DFT results

* magnesium metastannate [Cmcm, #63]: r²SCAN mean electron effective mass 0.27 m_e
* Rb2Na2AuBr2Cl [P2/m]: HSE06+BSE binding energy of the lowest direct exciton 1.172 eV, energy of the lowest bright exciton 1.839 eV
* cupric molybdate [Cmcm, #63]: TASK net magnetic moment 0.17 μB/atom
* PdNi₂Co₃FeMn [C2/m, #12]: HSE (remark: doubtful: it includes the strain energy of another functional's geometry) energy relative to the P-1 order -0.277 meV/atom
* AlMo₇ [Fm3̄m, #225]: LDA (remark: doubtful) density of states within about 0.2 eV of the Fermi level 1.021 states/eV per atom
* Ca2Ir4ZnGa3 [P-4m2]: GGA-PBEsol bulk modulus 131 GPa
* barium metasilicate [R3̄m, #166]: HSE06+BSE refractive index at 589 nm with excitons 1.925; vs expt.: BaSiO3 (P212121): refractive index 1.67
* Ti2VPd12 [I4/m]: r²SCAN density 10.58 g/cm³, mean distance to the nearest neighbour 2.741 Å, lattice constant a 6.207 Å, lattice constant c 11.60 Å, mean distance from the Ti site to its 12 nearest neighbours 2.757 Å
* CoCu₂Sc [P4/mmm, #123]: SevenNet-l3i5 (machine-learned potential) lowest optical phonon at the zone centre (negative if imaginary) 123.9 cm⁻¹
* germanium(II) selenide [P6₃/mmc, #194], 2 GPa: r²SCAN+rVV10 bulk modulus 69 GPa; vs expt.: GeSe (Pnma) at ambient pressure: bulk modulus 37.9 GPa
* Ag₃Pt₄W [I4/mmm, #139]: HSEsol volume 15.5 Å³/atom
* Bi₂SrO₄ [C2/m, #12], (100) biaxial strain, ε = -1%: rev-vdW-DF2 (remark: doubtful) hole mass (harmonic mean over directions) 2.044 m_e
* PdNbTaS₆ [Cm, #8]: optB86b-vdW density of states within about 0.2 eV of the Fermi level 0.161 states/eV per atom
* Zn₂Cd₂MgO₅ [I4̄m2, #119]: LDA formation energy -1.71 eV/atom
* CuCrO2 [P63/mmc], -0.75% biaxial strain in the (0001) plane: rigid-ion Morse (force field) volume 11.1 Å³/atom; vs expt.: unstrained CuCrO2 (P63/mmc): volume 10.92 Å³/atom (diffraction)
* C₄₄H₃₄N₂O₆ [P1̄, #2]: SCC-DFTB+LJ (tight binding) calculated band gap 1.30 eV
* Cu₂Co₄Ba₂As₅ [I4/mmm, #139]: GGA-PBE net magnetic moment 0.00 μB/atom
* Mg2MoInO6 [R3], +1% biaxial strain in the (0001) plane: HSE net magnetic moment 0.10 μB/atom
* Mo₆Ti₇ [R3̄m, #166], in the unit cell of Ti₇Cr₆: r²SCAN mean distance to the nearest neighbour 2.499 Å, mean distance from the Mo site to its 12 nearest neighbours 2.679 Å
* ZnPdLa₂Sb₂O₂ [P4̄m2, #115]: LAK density of states within about 0.2 eV of the Fermi level 0.243 states/eV per atom
* Sn₃Ni₄Sb [C2/m, #12]: GGA-PBEsol volume 16.7 Å³/atom
* Zr₄TiHfSi₄ [P4/m, #83], (001) biaxial strain, ε = -1%: GGA-PBEsol density of states within about 0.2 eV of the Fermi level 0.880 states/eV per atom, energy relative to the unstrained cell 2.921 meV/atom, mean in-plane stress, positive in tension -2.719 GPa
* RuGe₃O₈ [Immm, #71], in the unit cell of RuIr₃O₈: GGA-PBEsol net magnetic moment 0.16 μB/atom
* Fe₂Ba₂OSe₂H₂ [I4/mmm, #139]: HSE formation energy -1.24 eV/atom